When Hf3 N4 V1 (Pm3̄m) is calculated with LDA (VWN) (remark: not the ground state), the calculated band gap is 0.00 eV. Experiment gives LiTaO3 (R3c) a shear modulus of 92.02 GPa (trigonal, 298 K, Hill average of single-crystal elastic constants), a Young's modulus of 200 GPa (approximate value), a C11 of 228 GPa (single crystal, 298 K, constant field), a C12 of 47 GPa (single crystal, 298 K, constant field), a C13 of 81.2 GPa (trigonal, single crystal) and a C33 of 275 GPa (single crystal, 298 K, constant field). When LiNbO3-type lithium tantalate is calculated with PET-OMAD-S (machine-learned potential), the isotropic shear modulus μ (Hill approximation) is 89.33 GPa, the VRH-averaged elastic modulus E is 217.4 GPa, the second-order elastic constant C11 is 229.5 GPa, the second-order elastic constant C12 is 51.26 GPa, the second-order elastic constant C13 is 83.38 GPa and the second-order elastic constant C33 is 266.6 GPa. In experiments on TiC (Fm-3m) at ambient pressure, the volume is 10.13 Å³/atom (diffraction). When rock-salt TiC (Fm-3m) (at 6 GPa) is calculated with MEAM (force field), the atomic volume is 10.5 A^3/atom. We ran PET-OMAD-S (machine-learned potential) on Hf1 N4 Sc3 (Pm3̄m) and found that its bulk elastic modulus is 206 GPa. When Au2 Sc1 (I4/mmm) is calculated with DFT (PBEsol), the bulk resistivity at room temperature is 9.6 uOhm cm. As measured, unstrained ZnS (F-43m) has a volume of 20.51 Å³/atom (diffraction). We ran DFT-LDA on zinc-blende ZnS (biaxial ε∥ = -1.2%, (001) plane) and found that its atomic volume is 18.5 A^3/atom. We ran LAK on Al3 P1 Sb2 (I4̄m2) and found that its calculated band gap is 1.44 eV. Experiment gives unstrained BeTe (zinc blende, F-43m) a smallest direct gap of 4.1 eV (300 K, optical reflection). When BeTe (beryllium telluride) (F4̄3m) (+1% strain applied along the [111] axis) is calculated with HSE06 hybrid DFT, the calculated smallest direct gap is 4.334 eV.